Calculated properties

Task: estimate the DFT-PBE result for Sr2PbHf3O9 (P4/mmm).
Answer: computed E_g 3.09 eV

Task: estimate the GW (G0W0@PBE) result for Mo4S6SeTe (Pm).
Answer: computed E_g 0.86 eV

Task: estimate the DFT-PBEsol result for MoN₂W (P-3m1, #164) (-4.5% uniaxial strain along [1-100]).
Answer: computed E_g 0.00 eV

As measured, HfSe2 (P-3m1) has a band gap of 1.1 eV.
Q: What does GW (G0W0@PBE) give for 1T-hafnium diselenide?
A: The computed E_g is 0.99 eV.

Measurements on LaAlO3 (perovskite, R-3c) find a band gap of 5.6 eV.
Task: estimate the GW (G0W0@PBE) result for LaAlO3 (I4/mcm).
Answer: computed E_g 4.88 eV

Q: What does HSE06@PBE give for HgMgS₂ (R3m, #160) (-0.8% uniaxial strain along [11-20])?
A: The computed E_g is 1.76 eV.

Task: estimate the GW (G0W0@PBE) result for hexagonal lanthanum oxysulfide.
Answer: computed E_g 4.58 eV

Task: estimate the rev-vdW-DF2 result for Mo₂SSe₃ (P-6m2, #187).
Answer: computed E_g 0.41 eV

Task: estimate the DFT-PBE result for NbSSe (P-3m1).
Answer: computed E_g 0.00 eV

Task: estimate the PBE+D3(BJ) result for Bi₂S₃Sb₂Se₃ (R3m, #160) (at 2 GPa).
Answer: computed E_g 0.19 eV

Task: estimate the HSE06@PBE result for Cd₂Mg₂SeTe₃ (Fmm2, #42) (+0.8% biaxial strain in the (001) plane).
Answer: computed E_g 2.17 eV

Task: estimate the rev-vdW-DF2 result for Mo₂SeTe₃ (P-6m2, #187) (-0.5% biaxial strain in the (0001) plane).
Answer: computed E_g 0.35 eV

Task: estimate the DFT (r2SCAN) result for CdSSnTe (R3m, #160) (on the lattice of PbSnSTe) (remark: doubtful: the gap is so narrow that the bands may be crossed or inverted).
Answer: computed E_g 0.13 eV

Task: estimate the BLYP result for Cl₂IPY₂ (Pmmm, #47) (on the lattice of Y2PBrCl2).
Answer: computed E_g 0.00 eV

Q: What does DFT (r2SCAN) give for Na₂NbO₆Ta (P4/m, #83) (+3% biaxial strain in the (001) plane)?
A: The computed E_g is 2.25 eV.

Task: estimate the rev-vdW-DF2 result for GeO₆SiW (P2, #3) (at 3 GPa).
Answer: computed E_g 2.61 eV

Task: estimate the HSE06@PBE result for a 2D slab of HfS₂Se₂Zr.
Answer: computed E_g 1.58 eV

Task: estimate the RPBE result for Ag₆BiSbSe₆ (R3, #146).
Answer: computed E_g 0.75 eV

Task: estimate the GW (G0W0@PBE) result for ZnSiN₂ (zinc silicon nitride) (P3m1, #156).
Answer: computed E_g 1.78 eV

Task: estimate the DFT-PBEsol result for BInNP (P3m1, #156) (at 8 GPa).
Answer: computed E_g 0.00 eV

Task: estimate the r2SCAN+SOC result for α-cesium lead triiodide (Pm-3m, #221).
Answer: computed E_g 0.28 eV

As measured, Al2GaN3 (alloy, P63mc) has a band gap of 4.87 eV (film, optical transmittance and reflectance).
Task: estimate the PBE+D3 result for Al₂GaN₃ (Cm, #8) (Cm order with 39% unlike pairs).
Answer: computed E_g 3.35 eV

In the lab, MgTe (P63mc) shows a band gap of 3.49 eV (β, wurtzite, direct).
Q: What does GW (G0W0@PBE) give for wurtzite magnesium telluride (P6₃mc, #186)?
A: The computed E_g is 3.56 eV.

Task: estimate the optB88-vdW result for CHfHgO (P3m1, #156).
Answer: computed E_g 0.26 eV